Compound; Symmetry; System; experimental value; Theory; V/N [A^3/atom]
Cr3N; P6322; -3% biaxial strain in the (0001) plane; -; PET-OMat-S (machine-learned potential); 10
ScCaS₂; No. 123; -; -; DFT-PBEsol; 19
hexagonal hafnium diboride; -; -; volume = 9.90 Å³/atom (diffraction); TPSS; 10
ordered CsSr₀.₅Ca₀.₅Br₃; No. 225; -; -; DFT (r2SCAN); 40
pyrochlore indium germanate; -; -; In2Ge2O7 (C2/m): volume = 12.73 Å³/atom (300 K, diffraction); r2SCAN+D3(BJ)-ATM; 10
CuSi2P3; Imm2; at 12 GPa; -; DFT (r2SCAN); 16
A15 IrV₃; -; -; volume = 13.70 Å³/atom (diffraction); hybrid DFT (HSE06); 13
beryllia; No. 136; -; volume = 6.97 Å³/atom (diffraction); DFT-PBEsol; 7
Pb4S2SeTe; Cm; -; -; hybrid DFT (HSE06); 29
MoP2; C2/m; +3% biaxial strain in the (001) plane; -; hybrid DFT (HSE06); 15
Pb2SeTe; R3m; -; -; DFT (LDA); 38
Zn₅HgCdO₇; No. 160; -; -; hybrid DFT (HSE06); 13
Ga₆Se₅S; No. 156; +1.6% uniaxial strain along [1-100]; -; PET-OMAD-S+D3(BJ) (machine-learned potential); 23
SnNi₄Zr; No. 216; -; -; DFT-PBEsol; 13
RhTiLiSi; No. 216; -; -; AM05; 13
Al₃YO₆; No. 146; -; -; WC; 10